Computed values

Compound, Symmetry, System, experiment, Functional, Remark, Average volume per atom [Å³/atom]
Sn2ZnMgO6, "R3, No. 146", +2.4% biaxial strain parallel to (0001), -, rigid-ion Morse (force field), -, 12
Ni2Nd3Eu2, "C2/c, No. 15", -, -, PBE+U, -, 30
AlInN2, "P3m1, No. 156", +1% uniaxial strain parallel to [0001], -, WC, -, 13
TaHfC2, P-6m2, -, -, DFT (PBEsol), -, 12
PtTe2, "P-3m1, No. 164", +2% uniaxial strain parallel to [0001], unstrained PtTe2 (P-3m1): volume 24.43 Å³/atom (diffraction), r²SCAN+rVV10, -, 25
Sn3GeSi2N8, "Pm, No. 6", -, -, DFT (PBE), -, 14
B2 RuAl, "Pm-3m, No. 221", -, volume 13.39 Å³/atom (diffraction), rSCAN, -, 13
Hg5S4Se, "R3m, No. 160", -, -, PW91, -, 27
PdNiTe4, P2/m, +3% biaxial strain in the (001) plane, -, vdW-DF-C09, -, 24
WVO4, "Cmmm, No. 65", -, -, DFT (PBEsol), not the ground state, 10
Pb2SSe, "P4/mmm, No. 123", +1% uniaxial strain parallel to [001], -, DFT (PBE), -, 29
GaSb3SeTe5, "Pm, No. 6", -, -, PBE+D3(BJ), -, 29
Ni2PI, "Cm, No. 8", -, -, PET-MAD-S 1.6 (machine-learned potential), -, 18
ReTiS2Se2, "P-6m2, No. 187", -, -, PBE+D3(BJ), -, 19
MoWO6, "Imma, No. 74", under 4 GPa, -, DFT (PBEsol), -, 14
TiN, "P63/mmc, No. 194", -, TiN (Fm-3m): volume 9.49 Å³/atom (diffraction), DFT (PBE), -, 10
PtHfSi, "Pnma, No. 62", -, volume 15.91 Å³/atom (diffraction), AM05, -, 16
NiMnV2O7, C2, -, -, DFT (LDA), -, 11
NaBiSeTe, R3m, -, -, DFT (PBEsol), -, 29
InSc3N4, "Pm-3m, No. 221", under 5 GPa, -, DFT (r2SCAN), -, 11
Ta2SrBaO6, "P4/mmm, No. 123", +1.6% uniaxial strain parallel to [100], -, DFT (PBEsol), -, 13
BaVO2S, Pmm2, +0.75% uniaxial strain along [010], -, MACE-MPA-0 (machine-learned potential), doubtful: it relaxed to a cell whose proportions differ from the given one's by over 8%, 18
Na2Rb2Se3S3, "Cm, No. 8", -, -, PET-MAD-S 1.6 (machine-learned potential), -, 28
GeBiSbSe4, "I-4m2, No. 119", -, -, MACE-MPA-0 (machine-learned potential), -, 28
Nb2HfCN2, "P3m1, No. 156", +1.5% biaxial strain parallel to (0001), -, BLYP, -, 12
PtNi3, "P-6m2, No. 187", -, -, DFT (PBE), -, 12
AlGaZnSe4, "I-4, No. 82", under 1 GPa, -, DFT (PBEsol), -, 23
Ga4C, R-3m, -, -, MACE-MPA-0 (machine-learned potential), -, 16
CoCaRb2F6, "P4/mmm, No. 123", -, -, PBE+U, -, 16
Ru3WO8, "C2/m, No. 12", -1.5% biaxial strain parallel to (010), -, DFT (PBEsol), -, 11
CdPb3Te4, "Imma, No. 74", -2.4% biaxial strain parallel to (100), -, GFN1-xTB (tight binding), -, 28
GaAl3S4, I-42m, -, -, MACE-MPA-0 (machine-learned potential), -, 22